Simulation summary

GGA-PBEsol predicts that Ga3Al2P4Bi (space group R3m) has a volume of 22.2 Å³/atom.
MACE-MPA-0 (machine-learned potential) predicts that Pd3AlGa2O6 (space group C2/m) has a volume of 11.7 Å³/atom.
HSE06 gives BaPt3 (space group R-3m) a bulk modulus of 88 GPa.
r²SCAN gives ZrNbCr4 (space group F-43m) a density of states within about 0.2 eV of the Fermi level of 0.573 states/eV per atom.
HISS predicts that Rh3Co (space group Pm-3m) has a density of states within about 0.2 eV of the Fermi level of 0.426 states/eV per atom, a spin polarisation near the Fermi level of -59.89 % and a largest spin moment on one atom of 2.132 μB.
GGA-PBEsol predicts that Ti6PdCd (space group Pm-3) has a phonon-limited resistivity at 300 K of 56.6 μΩ cm.
r²SCAN predicts that stannite-type CuMn2InSe4 (space group I-42m) (-2.25% biaxial strain in the (001) plane) has a net moment of 0.00 μB/atom.
DD-r2SCANH predicts that C3FN (space group P21/m) has a computed band gap of 8.45 eV.
r2SCAN+SOC predicts that VRh3 (space group P6_3/mmc) has a density of states within about 0.2 eV of the Fermi level of 0.590 states/eV per atom.
HSE06 gives SrZnSO5 (space group C2/c) a mean distance from the S site to its 6 nearest neighbours of 1.685 Å.
GGA-PBEsol predicts that SrCuH3 (space group Cmc21) (at 5 GPa) (remark: doubtful) has a static permittivity of 11.9.
r²SCAN gives GaAl2B2P5 (space group R3m) (on the lattice of GaAl2B2As5) a computed band gap of 1.00 eV.
r2SCAN+D3(BJ) gives H5NCl2 (space group Imm2) (remark: without LO-TO splitting) a top optical phonon of 3306 cm-1.
PET-OMat-S+D3(BJ) (machine-learned potential) predicts that Cd3Zn2Te5 (space group Imm2) has a shear modulus (Hill average) of 15.76 GPa, a Young's modulus (Hill average) of 42.05 GPa, a Poisson's ratio (Hill average) of 0.334, a longitudinal speed of sound in a polycrystal of 3.316 km/s, a transverse speed of sound in a polycrystal of 1.655 km/s and an elastic Debye temperature of 174.3 K.
GGA-PBEsol predicts that TiNiIrAl (space group F-43m) (at 8 GPa) has a density of states within about 0.2 eV of the Fermi level of 0.702 states/eV per atom and a mean Fermi velocity of 3.478 10⁵ m/s.
LDA predicts that Pd2AuAl (space group P4/mmm) (remark: without LO-TO splitting) has a top optical phonon of 334 cm-1.
SOGGA11-X predicts that Hg3S2Se (space group R3m) has a computed smallest direct gap of 1.685 eV.
GGA-PBEsol gives Na3AsS4 (space group I-43m) (remark: without LO-TO splitting) a top optical phonon of 393 cm-1.
GGA-PBEsol predicts that VPd2Pt (space group P4/mmm) (-2.4% biaxial strain in the (100) plane, other dimensions held) has a density of states within about 0.2 eV of the Fermi level of 1.013 states/eV per atom, a mean Fermi velocity of 2.476 10⁵ m/s, a spin polarisation near the Fermi level of 84.20 %, a largest spin moment on one atom of 1.267 μB, an energy relative to the unstrained cell of 28.52 meV/atom and a mean in-plane stress, positive in tension of -14.30 GPa.
r²SCAN gives GeO2 (germania) (space group Pna2_1) (+1% uniaxial strain along [100]) a lowest optical phonon at the zone centre (negative if imaginary) of 88.47 cm⁻¹, a mean electronic relative permittivity of 2.677 and a long-wavelength refractive index (mean over directions) of 1.636. Measurements on unstrained GeO2 (P42/mnm) find an electronic permittivity of 4.1 (in the basal plane). Measurements on unstrained GeO2 (crystalline, 4-coordinated Ge, P3121) find a refractive index of 1.708 (at 589 nm, mean over crystal directions if anisotropic).
GGA-PBEsol predicts that RhPt5 (space group C2/m) (+3.6% uniaxial strain along [100]) has a density of states within about 0.2 eV of the Fermi level of 1.855 states/eV per atom, an energy relative to the unstrained cell of 11.79 meV/atom and a uniaxial stress, positive in tension of 6.909 GPa.
HISS gives ScAu3Al2 (space group P4/mmm) a computed band gap of 0.00 eV.
HSE06 predicts that Sc3MgAg2 (space group P4/mmm) has an energy of formation of -0.21 eV/atom.
LDA gives Be4Te3Se (space group Amm2) (remark: doubtful: it includes the strain energy of another functional's geometry) an energy of formation of -0.36 eV/atom.